Computed values

Within r²SCAN, tetragonal KLi2BN2 [I4/mmm, no. 139] is found to have an orientation-averaged phonon thermal conductivity at 300 K of 4.831 W/mK, a κph(300 K) perpendicular to the c axis of 5.280 W/mK and an isotopically pure lattice thermal conductivity κ_pure at 300 K, averaged over x, y and z of 4.876 W/mK.
trigonal TiGe3C4 [P3m1, no. 156] was studied in GGA-PBEsol (remark: doubtful), where its orientation-averaged phonon thermal conductivity at 300 K equals 109.1 W/mK and its κL along the c axis at 300 K equals 64.11 W/mK.
ilmenite-type MgGeO3 [R-3] was studied in PET-OMat-S (machine-learned potential), where its orientation-averaged phonon thermal conductivity at 300 K equals 11.93 W/mK, its κph(300 K) perpendicular to the c axis equals 12.85 W/mK, its κL along the c axis at 300 K equals 10.07 W/mK and its isotopically pure lattice thermal conductivity κ_pure at 300 K, averaged over x, y and z equals 12.20 W/mK.
InAlN2 [P3m1] (at 6 GPa) was studied in PET-OMAD-S (machine-learned potential), where its orientation-averaged phonon thermal conductivity at 300 K equals 87.88 W/mK, its κph(300 K) perpendicular to the c axis equals 100.6 W/mK, its κL along the c axis at 300 K equals 62.47 W/mK and its isotopically pure lattice thermal conductivity κ_pure at 300 K, averaged over x, y and z equals 88.84 W/mK.
Within PET-MAD-S 1.6 (machine-learned potential), orthorhombic B3N2P [C222, no. 21] (at 6 GPa) is found to have an orientation-averaged phonon thermal conductivity at 300 K of 77.45 W/mK and an isotopically pure lattice thermal conductivity κ_pure at 300 K, averaged over x, y and z of 81.18 W/mK.
Mg5ZnO6 [R32] (+0.5% biaxial strain in the (0001) plane) was studied in r²SCAN, where its orientation-averaged phonon thermal conductivity at 300 K equals 27.16 W/mK, its κph(300 K) perpendicular to the c axis equals 21.03 W/mK, its κL along the c axis at 300 K equals 39.42 W/mK and its isotopically pure lattice thermal conductivity κ_pure at 300 K, averaged over x, y and z equals 28.05 W/mK.
cubic SrLa2O4 [Fd-3m, no. 227] was studied in GGA-PBEsol (remark: doubtful), where its orientation-averaged phonon thermal conductivity at 300 K equals 7.560 W/mK and its isotopically pure lattice thermal conductivity κ_pure at 300 K, averaged over x, y and z equals 7.567 W/mK.
tetragonal ordered Ba0.5Sr0.5Te [P4/mmm, no. 123] (at 1 GPa) was studied in PET-OMAD-S (machine-learned potential), where its orientation-averaged phonon thermal conductivity at 300 K equals 6.128 W/mK, its κph(300 K) perpendicular to the c axis equals 6.490 W/mK, its κL along the c axis at 300 K equals 5.404 W/mK and its isotopically pure lattice thermal conductivity κ_pure at 300 K, averaged over x, y and z equals 6.228 W/mK.
rhombohedral InAlPAs [R3m, no. 160] (+0.5% biaxial strain parallel to (0001)) was studied in PET-MAD-S 1.6 (machine-learned potential), where its orientation-averaged phonon thermal conductivity at 300 K equals 32.87 W/mK, its κph(300 K) perpendicular to the c axis equals 34.66 W/mK, its κL along the c axis at 300 K equals 29.29 W/mK and its isotopically pure lattice thermal conductivity κ_pure at 300 K, averaged over x, y and z equals 32.94 W/mK.
Within PET-MAD-S 1.6 (machine-learned potential), monoclinic ordered GeS0.5Te0.5 [Cm, no. 8] (+0.5% biaxial strain parallel to (001)) (remark: doubtful: it relaxed to a cell whose proportions differ from the given one's by over 8%) is found to have an orientation-averaged phonon thermal conductivity at 300 K of 1.659 W/mK and an isotopically pure lattice thermal conductivity κ_pure at 300 K, averaged over x, y and z of 1.674 W/mK.
As measured, ZnTe (F-43m) has a thermal conductivity of 18 W/(m K) (300 K). As measured, ZnTe (cubic, F-43m) has a thermal conductivity of 0.18 W/(cm K) (300 K). Within PET-OMat-S (machine-learned potential), wurtzite ZnTe [P63mc] is found to have an orientation-averaged phonon thermal conductivity at 300 K of 13.28 W/mK, a κph(300 K) perpendicular to the c axis of 13.18 W/mK, a κL along the c axis at 300 K of 13.48 W/mK and an isotopically pure lattice thermal conductivity κ_pure at 300 K, averaged over x, y and z of 13.69 W/mK.
trigonal BeZnTe2 [P3m1, no. 156] (-1.5% biaxial strain parallel to (0001)) was studied in PET-OMat-S (machine-learned potential), where its orientation-averaged phonon thermal conductivity at 300 K equals 18.65 W/mK, its κph(300 K) perpendicular to the c axis equals 19.95 W/mK, its κL along the c axis at 300 K equals 16.05 W/mK and its isotopically pure lattice thermal conductivity κ_pure at 300 K, averaged over x, y and z equals 20.30 W/mK.
trigonal Ag2AlGaO4 [P-3m1, no. 164] (superlattice, 1/1 stacking) was studied in PET-OMAD-S+D3(BJ) (machine-learned potential), where its orientation-averaged phonon thermal conductivity at 300 K equals 29.47 W/mK, its κph(300 K) perpendicular to the c axis equals 31.87 W/mK, its κL along the c axis at 300 K equals 24.66 W/mK and its isotopically pure lattice thermal conductivity κ_pure at 300 K, averaged over x, y and z equals 29.90 W/mK.
Measurements on unstrained Si (diamond cubic, Fd-3m) find a thermal conductivity of 150 W/(m K) (300 K). Within PET-OMat-S (machine-learned potential), monoclinic Si [C2/m, no. 12] (under uniaxial strain of -1% in the [100] direction) is found to have an orientation-averaged phonon thermal conductivity at 300 K of 57.51 W/mK and an isotopically pure lattice thermal conductivity κ_pure at 300 K, averaged over x, y and z of 59.58 W/mK.
monoclinic BiInS3 [P2_1/m, no. 11] was studied in PET-OMAD-S (machine-learned potential), where its orientation-averaged phonon thermal conductivity at 300 K equals 1.508 W/mK and its isotopically pure lattice thermal conductivity κ_pure at 300 K, averaged over x, y and z equals 1.509 W/mK.
Within PET-OMAD-S+D3(BJ) (machine-learned potential), rhombohedral ordered AlP0.75As0.25 [R3m, no. 160] (at 4 GPa) is found to have an orientation-averaged phonon thermal conductivity at 300 K of 33.82 W/mK, a κph(300 K) perpendicular to the c axis of 40.35 W/mK and an isotopically pure lattice thermal conductivity κ_pure at 300 K, averaged over x, y and z of 33.82 W/mK.
Experiment gives HfSiO4 (I41/amd) a thermal conductivity of 11 W/(m K) (polycrystal, 295 K) and a thermal conductivity of 13.3 W/(m K) (polycrystal, 97.6% dense, 303 K, laser flash and hot disk). Within GGA-PBEsol, tetragonal HfSiO4 [P-42_1m, no. 113] (remark: doubtful: two programs disagree under PBEsol) is found to have an orientation-averaged phonon thermal conductivity at 300 K of 5.517 W/mK, a κph(300 K) perpendicular to the c axis of 5.801 W/mK, a κL along the c axis at 300 K of 4.948 W/mK and an isotopically pure lattice thermal conductivity κ_pure at 300 K, averaged over x, y and z of 5.529 W/mK.
BaSr3O4 [Pm-3m] (at 6 GPa) was studied in PET-MAD-S 1.6 (machine-learned potential), where its orientation-averaged phonon thermal conductivity at 300 K equals 6.543 W/mK and its isotopically pure lattice thermal conductivity κ_pure at 300 K, averaged over x, y and z equals 6.561 W/mK.
Within PET-OMAD-S (machine-learned potential), hexagonal Mg2ZnTe3 [P6_3/mcm, no. 193] is found to have an orientation-averaged phonon thermal conductivity at 300 K of 1.597 W/mK, a κph(300 K) perpendicular to the c axis of 1.584 W/mK, a κL along the c axis at 300 K of 1.624 W/mK and an isotopically pure lattice thermal conductivity κ_pure at 300 K, averaged over x, y and z of 1.617 W/mK.
Experimentally, CdIn2Te4 (I-4) at ambient pressure has a thermal conductivity of 1.2 W/(m K) (300 K). defect chalcopyrite CdIn2Te4 [I-4, no. 82] (at 2 GPa) was studied in PET-MAD-S 1.6 (machine-learned potential), where its orientation-averaged phonon thermal conductivity at 300 K equals 2.794 W/mK, its κph(300 K) perpendicular to the c axis equals 2.754 W/mK, its κL along the c axis at 300 K equals 2.873 W/mK and its isotopically pure lattice thermal conductivity κ_pure at 300 K, averaged over x, y and z equals 2.829 W/mK.
In experiments on unstrained AgGaSe2 (I-42d), the thermal conductivity is 1 W/(m K) (295 K), the thermal conductivity is 1.1 W/(m K) (single crystal, in the basal plane) and the thermal conductivity is 1 W/(m K) (single crystal, along c). tetragonal AgGaSe2 [P-4m2, no. 115] (under uniaxial strain of +2.4% in the [110] direction) was studied in PET-OMat-S (machine-learned potential), where its orientation-averaged phonon thermal conductivity at 300 K equals 2.011 W/mK, its κph(300 K) perpendicular to the c axis equals 2.255 W/mK, its κL along the c axis at 300 K equals 1.523 W/mK and its isotopically pure lattice thermal conductivity κ_pure at 300 K, averaged over x, y and z equals 2.024 W/mK.
Ga2AlPAs2 [I-4m2] (at 1 GPa) was studied in PET-OMat-S (machine-learned potential), where its orientation-averaged phonon thermal conductivity at 300 K equals 34.77 W/mK, its κph(300 K) perpendicular to the c axis equals 38.92 W/mK and its isotopically pure lattice thermal conductivity κ_pure at 300 K, averaged over x, y and z equals 35.49 W/mK.
Within PET-MAD-S 1.6+D3(BJ) (machine-learned potential), rhombohedral MgAl2S4 [R-3m, no. 166] is found to have an orientation-averaged phonon thermal conductivity at 300 K of 18.37 W/mK, a κph(300 K) perpendicular to the c axis of 26.34 W/mK, a κL along the c axis at 300 K of 2.423 W/mK and an isotopically pure lattice thermal conductivity κ_pure at 300 K, averaged over x, y and z of 18.62 W/mK.
Within r²SCAN, tetragonal ordered Mg0.2Zn0.8O [I4/mmm, no. 139] (-0.75% biaxial strain parallel to (100)) is found to have an orientation-averaged phonon thermal conductivity at 300 K of 11.34 W/mK, a κph(300 K) perpendicular to the c axis of 12.04 W/mK and an isotopically pure lattice thermal conductivity κ_pure at 300 K, averaged over x, y and z of 11.48 W/mK.